DFT results

We ran r2SCAN+U on Ti₉W₂O₂₄ (C222) and found that its E_f is -3.01 eV/atom. When NaAgBeSiS₄ (C222₁) is calculated with DFT-r2SCAN, the D_calc is 3.05 g/cm³, the decomposition energy ΔEd (compound minus competing phases) is 68 meV per atom and the E_coh per atom is 3.90 eV/atom. When YMoS₃ (R-3) is calculated with DFT-r2SCAN, the D_calc is 3.67 g/cm³, the decomposition energy ΔEd (compound minus competing phases) is 301 meV per atom and the E_coh per atom is 5.06 eV/atom. When LaTa₃N₆ (P2₁/m) is calculated with DFT-r2SCAN, the bulk elastic modulus is 209 GPa. When a (10-11) slab of Zr₂Fe₃Co (R-3m) is calculated with DFT-r2SCAN, the surface energy σ is 2.39 J/m^2. We ran DFT-r2SCAN on Ti₂Mo₂Tc₂Al (R-3m) and found that its calculated electronic band gap is 0.00 eV. We ran DFT-r2SCAN on LaAg13Al12O26 (P-1) and found that its magnetization M is 0.00 μ_B/atom. When La₃Co₄Si₂B₂Br (P4/mmm) is calculated with DFT-r2SCAN, the volume per atom is 17.2 Å^3/atom. We ran DFT-HSE06 on K₁₅Sc₇Ir₈O₃₀ (C2/m) and found that its E_f is -1.87 eV/atom. When a (01-12) slab of mcconnellite (cuprous chromite) is calculated with RPBE, the DFT-RPBE OH adsorption energy is 0.18 eV. We ran r2SCAN+U+rVV10 on BaLa₂NiO₅ (P-42₁m) and found that its D_calc is 6.75 g/cm³. When InGa₅Al₂N₈ (I-4m2) is calculated with r2SCAN+rVV10, the volume per atom is 11.6 Å^3/atom. We ran r2SCAN+rVV10 on a (301) slab of In₄SnBi₄ (I4/m) and found that its surface energy σ is 0.34 J/m^2. Experiment gives VSiO(PO4)2 (P4/ncc) a volume of 12.02 Å³/atom (diffraction). We ran r2SCAN+U on VSiO(PO₄)₂ (P-1) and found that its volume per atom is 13.9 Å^3/atom. When the (001) surface of Ta17Zn5 (P2/m) is calculated with DFT-r2SCAN (remark: on (001), next to Zn), the r²SCAN barrier height Eb for dissociative chemisorption of gaseous H₂O is 0.43 eV, the r2SCAN activation energy for dissociation of adsorbed H₂O is 0.84 eV, the transition-state (TS) energy for H₂O splitting at the r2SCAN level is 0.43 eV and the EFS(H₂O dissociation, adjacent fragments, r²SCAN) is -0.83 eV. We ran DFT-r2SCAN on Sc₄CoIr (F-43m) and found that its E_f is -0.45 eV/atom. When CuNiZrTe₂ (P3m1) is calculated with r2SCAN+rVV10 (remark: the magnetic order is undecided), the maximum magnetic moment on an individual atom is 0.16 Bohr magnetons, the saturation magnetic polarisation Js is 0.00 T, the magnitude of the spin polarisation P at the Fermi energy is 0.00 % and the E(lowest non-FM order) − E(FM) is -1 meV per magnetic atom. Experiment gives CuInSe1.5S0.5 (alloy, I-42d) a band gap of 1.1 eV (film, 295 K, optical transmission). When Cu₂In₂Se₃S (C2) is calculated with DFT-HSE06, the calculated electronic band gap is 0.88 eV. We ran r2SCAN+rVV10 on SrSc4Ru2Sn (Cmcm) and found that its E_f is -0.63 eV/atom. Measurements on LaZrO2N (Pnma) find a band gap of 2.8 eV. We ran DD-RSH-CAM with spin-orbit coupling on perovskite LaZrO₂N and found that its calculated electronic band gap is 3.18 eV. When Sc₂CrMo₂O₁₂ (Fmm2) is calculated with r2SCAN+rVV10, the D_calc is 3.68 g/cm³, the decomposition energy ΔEd (compound minus competing phases) is 65 meV per atom and the E_coh per atom is 5.95 eV/atom. We ran r2SCAN+U on Rb₂TiCl₄ (C2/c) (remark: the magnetic order is undecided) and found that its magnetization M is 0.00 μ_B/atom. We ran DFT-HSE06 on Zn₅Sb₄O₁₅ (P3c1) and found that its calculated electronic band gap is 2.12 eV. When ZrCo₂GaAl₄ (I4/mmm) is calculated with DFT-r2SCAN, the volume per atom is 14.3 Å^3/atom. We ran DFT-r2SCAN on Ta₃NbSn (P4/nmm) and found that its bulk elastic modulus is 165 GPa. We ran DFT-r2SCAN on Ba₇Ta₈O₂₄ (Pm-3m) and found that its magnetization M is 0.00 μ_B/atom. When La27As22Te7 (C2/m) is calculated with r2SCAN+rVV10, the D_calc is 5.95 g/cm³, the decomposition energy ΔEd (compound minus competing phases) is 33 meV per atom, the E_coh per atom is 5.37 eV/atom and the DOS at EF is 0.09 per eV per atom. When a (213) slab of Rh₂TiSn (I4/mmm) is calculated with DFT-PBEsol, the vacuum work function is 4.02 eV. When hafnium pyroarsenate (Pa-3) is calculated with DFT-r2SCAN, the magnetization M is 0.00 μ_B/atom. As measured, Ta2O5 (amorphous) has a Young's modulus of 140 GPa (500 nm thick deposited film, nanoindentation). As measured, Ta2O5 (phase not stated) has a shear modulus of 58 GPa (effective C44 of textured sputtered film, surface acoustic waves). When Ta2O5 (I-4m2) is calculated with DFT-r2SCAN, the shear modulus G is 71 GPa and the E is 190 GPa. We ran r2SCAN+rVV10 on Sb4Te (P3m1) and found that its volume per atom is 31.1 Å^3/atom. We ran HSEsol on Ag7CuAl7BTe16 (P2) and found that its calculated electronic band gap is 0.44 eV.